intermetallic PtSn₄ (Ccce, no. 68), +1% uniaxial strain along [100] by HSE06 hybrid DFT → calculated VBM–CBM gap 0.00 eV [observed: unstrained PtSn4 (orthorhombic PtSn4 type, Ccce): band gap = 0 eV (metallic, no gap)]
intermetallic FeCo₂Al₃ (I4/mmm, no. 139), I4/mmm order with 67% unlike pairs by MACE-MPA-0 (machine-learned potential) → E_f -0.52 eV/atom
intermetallic NbCo₄Ti₅ (P4/mmm, no. 123), at 6 GPa by OFR2 (remark: doubtful) → magnetic moment 0.33 μB per atom
intermetallic Pt₃Au₈ (C2/m, no. 12) by SevenNet-0 (machine-learned potential) → lowest zone-center optical phonon frequency (negative if imaginary) 27.39 cm-1
intermetallic CoNi₂Ga (P4/mmm, no. 123) by SevenNet-l3i5 (machine-learned potential) → E_f -0.23 eV/atom
AgBC4N4 (P-43m), +1.6% biaxial strain in the (001) plane by HSE06 hybrid DFT → calculated VBM–CBM gap 6.01 eV
HfPtSSe3 (Cm) by HSE06+BSE → median photon energy of the optical transitions 3.358 eV
TaHf₇N₄ (tantalum hafnium nitride) (P3m1, no. 156), -0.8% biaxial strain in the (0001) plane by DFT (PBEsol) → calculated VBM–CBM gap 0.00 eV
KScNb2O6 (I-42m) by vdW-DF-C09 → cell volume per atom 12.0 Å³/atom
intermetallic Cu₄PtAl₅ (P4/mmm, no. 123) by PET-OMat-S (machine-learned potential) → elastic tensor component C11 118.7 GPa, elastic tensor component C12 122.5 GPa, elastic tensor component C13 118.2 GPa, elastic tensor component C33 196.9 GPa, elastic tensor component C44 71.82 GPa
CrSeBr (chromium selenide bromide) (C2/m, no. 12) by HLE17 → maximum spin magnetic moment on a single atom 3.573 μB
intermetallic MgTiRh₄Zn₂ (P4/mmm, no. 123), +3.6% shear strain between [100] and [001] by r2SCAN meta-GGA → average nearest-neighbor distance 2.567 Å, minimum first-shell distance around Ti 2.556 Å, first-shell Ti bond distance (max.) 2.653 Å
intermetallic PtTi₄Al₅ (P4/m, no. 83) by DFT (PBEsol) → density of states N(E) averaged over approximately E_F ± 0.2 eV 0.604 states/eV per atom
Cr₃S₄ (chromium sulfide) (R3̄, no. 148), at 8 GPa by r2SCAN meta-GGA → density of states N(E) averaged over approximately E_F ± 0.4 eV 0.575 states/eV per atom
Li₈TiSnO₈ (lithium titanium tin oxide) (Amm2, no. 38) by MACE-MPA-0 (machine-learned potential) → bulk modulus B_0 81 GPa
CeNiGe (cerium nickel germanide) (P6₃/mmc, no. 194) by TASK → median photon energy of the optical transitions 0.999 eV
wurtzite cadmium sulfide (P6₃mc, no. 186), -0.5% uniaxial strain along [1-100] by HSE06 hybrid DFT → cell volume per atom 25.5 Å³/atom [observed: unstrained CdS (P63mc): volume = 25.12 Å³/atom (diffraction)]
intermetallic MnFe₃Ga₄ (R3, no. 146) by PET-OMat-S (machine-learned potential) → elastic tensor component C44 37.68 GPa, Poisson's ratio (Hill) 0.365, polycrystalline longitudinal sound velocity 4.538 km/s, transverse sound velocity v_t of the polycrystalline aggregate 2.093 km/s, θ_D from elastic constants 294.8 K
MgZnSnO₄ (magnesium zinc tin oxide) (Cm, no. 8) by MACE-MPA-0+D3(BJ) (machine-learned potential) → lowest zone-center optical phonon frequency (negative if imaginary) 89.32 cm-1
intermetallic MnNi₆Cu (P4/mmm, no. 123) by vdW-DF-cx → magnetic moment 0.76 μB per atom
intermetallic CaLaIn₄ (F4̄3m, no. 216) by r2SCAN+SOC → cell volume per atom 27.1 Å³/atom
C₆H₈N₈O₈ (C2/m, no. 12), at 3 GPa by rVV10 → m_e* 1.31 m_0
Ti₂PdNiSi₄ (titanium palladium nickel silicide) (Pm, no. 6) by r2SCAN meta-GGA → density ρ 5.434 g/cc, average nearest-neighbor distance 2.440 Å, unit-cell edge length a 5.862 Å, unit-cell edge length b 2.919 Å, c lattice constant 6.666 Å, lattice parameter β (conventional cell) 90.25 °
intermetallic W₂Mo₅ (I4/mmm, no. 139) by HSE06 hybrid DFT → calculated VBM–CBM gap 0.00 eV
intermetallic Ir₃Co₄Ni (P4mm, no. 99) by MACE-MPA-0 (machine-learned potential) → bulk modulus B_0 255 GPa
Mg₂La₂Sb₂P (I4/mmm, no. 139) by DFT (PBEsol) → density of states N(E) averaged over approximately E_F ± 0.2 eV 0.360 states/eV per atom, G_VRH 35.55 GPa, Young's modulus E in the Hill approximation 88.36 GPa, elastic tensor component C11 122.4 GPa, elastic tensor component C12 35.45 GPa, elastic tensor component C13 20.12 GPa
ordered In₀.₂₅Ga₀.₇₅N (R3m, no. 160) by DFT (PBEsol) → cell volume per atom 12.4 Å³/atom
Rb2SnSe2O8 (R-3m) by r2SCAN meta-GGA → θ_D from elastic constants 283.2 K
MoNbSeTe3 (P3m1) by SevenNet-l3i5 (machine-learned potential) (remark: doubtful: it includes the strain energy of another functional's geometry) → E_f -0.46 eV/atom
InGa₃N₃Sb (P3m1, no. 156) by DFT (PBEsol) (remark: without LO-TO splitting) → highest phonon wavenumber at q = 0 (without LO–TO splitting) 662 cm-1
MgY2Te4 (R-3m) by PET-MAD-S 1.6+D3(BJ) (machine-learned potential) → G_VRH 17.25 GPa, Young's modulus E in the Hill approximation 42.94 GPa, elastic tensor component C11 69.81 GPa, elastic tensor component C12 17.13 GPa, elastic tensor component C13 13.36 GPa, elastic tensor component C33 37.27 GPa
RuSn8 (P-62m) by PET-OMat-S (machine-learned potential) → lowest zone-center optical phonon frequency (negative if imaginary) 36.98 cm-1